In2Ga3P4Sb (Cm), -2.4% uniaxial strain along [010] / PET-OMat-S (machine-learned potential) / volume per atom: 24.3 Å^3/atom
Ba2LaRuO6 (P-1) / DFT (r2SCAN) / largest single-site spin moment (m_max): 2.099 Bohr magnetons [measured: ordered moment 1.96 μB (powder, for Ru, neutron diffraction)]
6H-ZnS (P63mc) / Stillinger-Weber (force field) / volume per atom: 19.7 Å^3/atom [measured: ZnS (8-layer polytype, P63mc): volume 19.71 Å³/atom (diffraction)]
VMo3S7Se (P3m1), on the lattice of TaMo3S7Se / PBEsol+DMFT / computed bandgap energy: 0.00 eV